DFT results

crystal, symmetry, case, method, remark, calculated band gap [eV], measured
PtN2, Pa-3, -0.8% biaxial strain in the (001) plane, WC, -, 1.75, -
ordered Cd0.25Hg0.25Zn0.5S, "I-42m, no. 121", "+2% uniaxial strain along [001], other dimensions held", BLYP, -, 0.87, -
Cs2K4I5Br, "Amm2, no. 38", +1.8% shear strain between [001] and [010], r2SCAN meta-GGA, -, 4.42, -
Ba2MnP2O8, "C2/m, no. 12", "+1.6% biaxial strain in the (001) plane, other dimensions held", HSE06 hybrid DFT, -, 3.65, -
Mg2BeZn2Te5, I-4m2, -0.8% uniaxial strain along [110], HSE06 hybrid DFT, doubtful: the cell may not be fully relaxed, 2.74, -
PbSn3TeSe3, Amm2, -, optB88-vdW, -, 0.00, -
ordered AuAl0.5Ga0.5Se2, "I222, no. 23", -, HSE06+D3(BJ), -, 1.58, -
ordered CuBS0.5Se1.5, "P1, no. 1", -, HSE06 hybrid DFT, -, 2.41, -
CdP2, Pna21, -1% biaxial strain in the (100) plane, HSE06 hybrid DFT, -, 2.11, "unstrained CdP2 (P43212): band gap = 2.02 eV (single crystal, 293 K)"
SrRhIrGe2, "I-4m2, no. 119", +1% biaxial strain in the (110) plane, HSE06 hybrid DFT, -, 0.00, -
Sr5Ag, "P4/mmm, no. 123", -1% biaxial strain in the (100) plane, HSE06 hybrid DFT, -, 0.00, -
MgLi2SiS2Se2, C2, -, HSE06 hybrid DFT, -, 3.86, -
vacancy-ordered double perovskite Rb2PtCl6, -, +1% biaxial strain in the (001) plane, HSE06 hybrid DFT, -, 3.28, -
Y2Co4Si3P, "P4mm, no. 99", -, mBEEF, -, 0.00, -
FeRhCu2, P4/mmm, -, v2-sregTM, -, 0.00, -
KHCl2, "R-3m, no. 166", on the lattice of KHBr2, r2SCAN meta-GGA, -, 5.85, -
MgCdZn4Se6, P3m1, -, evGW@r2SCAN, -, 2.43, -
Ru2CoPt4Ag, "P4/mmm, no. 123", -, HISS, -, 0.00, -
Sc2TaNbO8, Pnc2, at 8 GPa, HSE06 hybrid DFT, -, 4.56, -
Sc3Pd2In4, "P-6, no. 174", -, HISS+SOC, -, 0.00, -
ordered PbS0.6Se0.4, "Immm, no. 71", -, GW (G₀W₀@PBE), -, 0.60, -
Mg4HgPbSe4Te2, "Cm, no. 8", +3% biaxial strain in the (010) plane, SCAN+rVV10, -, 1.15, -
double perovskite NaLa2TaO6, -, "-1.5% biaxial strain in the (001) plane, other dimensions held", HSE06 hybrid DFT, -, 5.77, -
CrRh3, "Pm-3m, no. 221", "+3.6% uniaxial strain along [111], other dimensions held", DFT-LDA, -, 0.00, -